How well do first-principles methods describe Ta3P (P42/n)?

Volume. Calculations give 16.23 Å³/atom with DFT-r2SCAN. Experiment gives 16.15 Å³/atom (diffraction).

Density. Calculations give 14.68 g/cm³ with DFT-r2SCAN. Measurements give 14.746 g/cm³ (X-ray).